Simulation summary

When B2 cesium chloride is calculated with optB88-vdW, the electron effective mass is 0.34 m₀. We ran rev-vdW-DF2 on WMo3Te8 (Pmm2) (-1% biaxial strain in the (010) plane) and found that its volume is 25.3 Å3/atom. When eta2-AlCu (C2/m, No. 12) is calculated with PBE, the volume is 14.2 Å3/atom. Experiment gives AlCu (C2/m) a volume of 14.03 Å³/atom (diffraction). We ran r2SCAN on Hf1 O8 Ti3 (C2/m, No. 12) ([001] axis strained uniaxially by -1.5%) and found that its volume is 10.9 Å3/atom. When Hg1 Pb4 S4 Se1 (Cm, No. 8) is calculated with WC (remark: doubtful: it includes the strain energy of another functional's geometry), the enthalpy of formation is -0.45 eV per atom. When Al1 Cu2 Ga1 O4 (P-3m1, No. 164) is calculated with r2SCAN, the stiffness matrix element C33 is 557.0 GPa and the stiffness matrix element C44 is 36.82 GPa. When cesium telluride (P6₃/mmc, No. 194) is calculated with LAK (remark: doubtful: it includes the strain energy of another functional's geometry), the enthalpy of formation is -1.14 eV per atom. In the lab, Cs2Te (Pnma) shows a formation enthalpy of -361.42 kJ/mol, or -1.2486 eV/atom (solution calorimetry). We ran PBE on Ge5 Hf1 Nb2 Ta2 (R3m, No. 160) and found that its average DOS within approximately ±0.2 eV of the Fermi level is 0.524 states/eV per atom.